Computed values

Task: estimate the r2SCAN+rVV10 result for the (31-3) surface of AgCd2GaSe2S2 (space group Cm).
Answer: surface energy 0.43 J/m²

Q: What does r2SCAN+U with independent particles and r2SCAN+U's gap, where absorption reaches 1 per μm give for CaYNbVO6 (space group Pc) (gap: own, wavelength: 589, thickness: 30)?
A: The photon energy at which absorption reaches 1 per μm is 1.25 eV.

Task: estimate the DFT-r2SCAN result for NiCuAl3Ge (space group R3m).
Answer: volume 15.3 Å³ per atom

Task: estimate the DFT-r2SCAN result for Al3Ru (space group Pm-3m).
Answer: density 5.35 g/cm³, energy above competing phases 190 meV/atom, cohesive energy 4.68 eV/atom and states at Fermi level 0.37 per eV per atom

Q: What does DFT-r2SCAN give for Sc3B4O (space group P6_3/mmc)?
A: The density is 3.93 g/cm³, the energy above competing phases is 1 meV/atom, the cohesive energy is 6.47 eV/atom and the states at Fermi level is 0.25 per eV per atom.

Task: estimate the DFT-HSE06 result for NdCsSb4O12 (space group P-31m) (remark: 4f levels left out).
Answer: calculated least direct gap 4.94 eV and calculated band gap with spin-orbit coupling 4.83 eV

Task: estimate the DFT-PBEsol result for antiperovskite InTi3N.
Answer: bulk modulus 169 GPa

Q: What does DFT-r2SCAN give for PaB12(20-21) (space group P6_3/mmc)?
A: The surface energy is 2.56 J/m².

Task: estimate the DFT-r2SCAN result for TeSe3 (space group P3_121).
Answer: density 4.94 g/cm³, energy above competing phases 2 meV/atom and cohesive energy 2.47 eV/atom

Task: estimate the DFT-r2SCAN result for Hf2Co2SnBi (space group P-4m2).
Answer: volume 19.1 Å³ per atom

Q: What does DFT-HSE06 give for HfAl10Tl8Cs2Ge9O40 (space group P-4)?
A: The calculated band gap is 4.80 eV.

Q: What does at 0 K, r2SCAN+rVV10 give for VNbTe2Cl6O2F8 (space group Pm)?
A: The largest clamped Pockels coefficient r is 20.66 pm/V, the largest clamped n³r is 116.9 pm/V and the clamped n³r over the permittivity along the field in the best direction is 12.04 pm/V.

Q: What does DFT-HSE06 give for YLi3P2 (space group P-3m1)?
A: The complexity factor of the electrons in HSE06 is 4.4, the electron mass in HSE06, in the lightest direction is 0.30 mₑ, the electron mass in HSE06, in the heaviest direction is 0.47 mₑ, the least vertical distance from the electrons' band to the next, near its edge, in HSE06 is 2.26 eV, the assured complexity factor of the electrons in HSE06 is 4.4 and the assured density-of-states mass of the electrons in HSE06 is 0.91 mₑ.

Q: What does DFT-r2SCAN give for TiBaSi2O7 (space group P4bm)?
A: The volume is 14.0 Å³ per atom.
Measurements on TiBaSi2O7 (P-1) find a volume of 13.37 Å³/atom (295 K, diffraction).

Q: What does DFT-r2SCAN give for NbP4O12 (space group Pbcn)?
A: The highest vibration at Γ, without the longitudinal shift is 1383 cm⁻¹, the share of the strongest infrared line in the strength of all is 21 %, the strength of the strongest infrared line is 3427 km/mol per formula unit, the strength per volume of all the infrared lines is 69.55 km/mol per Å³ and the frequency of the strongest infrared line is 961 cm⁻¹.

Q: What does DFT-r2SCAN give for CuGdO3 (space group Pbcm)?
A: The shear modulus is 65 GPa and the Young's modulus is 169 GPa.

Q: What does r2SCAN+rVV10 give for Cu3KRb2P2 (space group R-3m)?
A: The volume is 24.5 Å³ per atom.

Q: What does DFT-r2SCAN give for SnPtO4 (space group Pnma) (temperature: 300)?
A: The lattice thermal conductivity in its best direction at 300 K by the Boltzmann equation in r2SCAN is 84.35 W/(m K), the mean lattice thermal conductivity with one isotope of each element at 300 K by the Boltzmann equation in r2SCAN is 40.43 W/(m K), the share of the heat-carrying phonons' scattering that is by four-phonon collisions at 300 K by the Boltzmann equation in r2SCAN is 4.0 %, the free path beyond which half of the heat is carried at 300 K by the Boltzmann equation in r2SCAN is 106.2 nm, the lattice thermal conductivity along a at 300 K by the Boltzmann equation in r2SCAN is 25.67 W/(m K) and the lattice thermal conductivity along b at 300 K by the Boltzmann equation in r2SCAN is 84.35 W/(m K).

Task: estimate the DFT-r2SCAN result for half-Heusler IrTaGe.
Answer: shear modulus 86 GPa and Young's modulus 227 GPa

Q: What does Boltzmann equation in r2SCAN give for ZnMgO2 (space group P3m1) (temperature: 300)?
A: The mean lattice thermal conductivity at 300 K by the Boltzmann equation in r2SCAN is 45.19 W/(m K), the lattice thermal conductivity in r2SCAN at 300 K in the worst direction is 35.5 W/(m K), the ratio of the best direction's lattice thermal conductivity to the worst's at 300 K by the Boltzmann equation in r2SCAN is 1.41, the mean width of the phonons, as a share of their frequency, at 300 K by the Boltzmann equation in r2SCAN is 0.86 % and the share of the lattice thermal conductivity that is tunnelling between modes at 300 K by the Boltzmann equation in r2SCAN is 0.26 %.

Task: estimate the DFT-HSE06 result for TaAu2CuTe4 (space group P-42c).
Answer: calculated least direct gap 1.93 eV

Task: estimate the r2SCAN+rVV10 result for Cu2HgGeTe3S (space group Cm) (remark: only rough, in a semimetal).
Answer: ratio of the second-greatest to the greatest of the three principal plasma energies 0.85

Task: estimate the DFT-r2SCAN result for MgNaKBr2Cl2 (space group Pnma).
Answer: shear modulus 5 GPa and Young's modulus 13 GPa

Task: estimate the DFT-PBEsol result for TaHfSi2AsSe (space group P4mm).
Answer: calculated band gap 0.00 eV